Computed values

## Bi2PbZn [I-42d]
HISS results
V/N: 35.4 A^3/atom

## AlTa8 [I4/mmm]
PET-OMAD-S (machine-learned potential) results
V/N: 17.5 A^3/atom

## Bi3AsS3Te3 [Pm]
DFT (LDA) results
V/N: 27.4 A^3/atom

## Na3BrF2 [P-3m1]
r2SCAN+rVV10 results
V/N: 15.9 A^3/atom

## TlCu2InCl6 [R-3]
hybrid DFT (HSE06) results
V/N: 28.6 A^3/atom

## CuLa2LiO2S2 [P-4m2], (100) biaxial strain, ε = +1.6%
r2SCAN+D4 results
V/N: 17.3 A^3/atom

## WNiF6 [R-3]
DFT (PBEsol) results
remark: doubtful
V/N: 12.9 A^3/atom

## Sn2PtSrSi [I4mm]
DFT (PBEsol) results
V/N: 22.9 A^3/atom

## MoSiGe [P3_212]
PET-OMat-S (machine-learned potential) results
V/N: 14.5 A^3/atom

## FeRuTiGe [F-43m], +1.5% axial strain in the [001] direction
DFT (r2SCAN) results
V/N: 13.0 A^3/atom

## Pt2Te [P6_3/mmc], +4.5% axial strain in the [1-100] direction
DFT (r2SCAN) results
V/N: 19.7 A^3/atom

## WMo2Se6 [Cm]
rVV10 results
V/N: 21.3 A^3/atom

## GaCuC4P3N [R3m]
DFT (r2SCAN) results
V/N: 26.2 A^3/atom

## NaBiTi2O6 [Imm2]
MACE-MPA-0 (machine-learned potential) results
V/N: 11.8 A^3/atom

## Hf3VP4 [P3m1]
HISS results
remark: doubtful
V/N: 17.6 A^3/atom

## Nb3Ge [Pm-3m]
DFT (r2SCAN) results
V/N: 17.1 A^3/atom
experiment: Nb3Ge (Pm-3n): volume 17.25 Å³/atom (diffraction)

## GaAl2Ag3Au3Y3 [Imm2], +1.2% axial strain in the [001] direction
PET-MAD-S 1.6 (machine-learned potential) results
V/N: 19.7 A^3/atom

## NbHfZrN3 [P3m1], (0001) biaxial strain, ε = -1.5%
DFT (r2SCAN) results
V/N: 11.3 A^3/atom

## BaHfAs2 [R-3m]
DFT (r2SCAN) results
V/N: 26.6 A^3/atom

## NiZnK4Se4 [C2/m]
DFT (PBEsol) results
V/N: 26.2 A^3/atom

## LiNbO3-type SnZnO3, +4.5% axial strain in the [1-100] direction
DFT (PBEsol) results
V/N: 11.4 A^3/atom

## PtNiLa2Si2 [Pc]
MACE-MPA-0 (machine-learned potential) results
V/N: 21.6 A^3/atom

## CuGePS [R3m]
r2SCAN+SOC results
V/N: 18.7 A^3/atom

## V2NbC2 [R-3m]
hybrid DFT (HSE06) results
V/N: 10.9 A^3/atom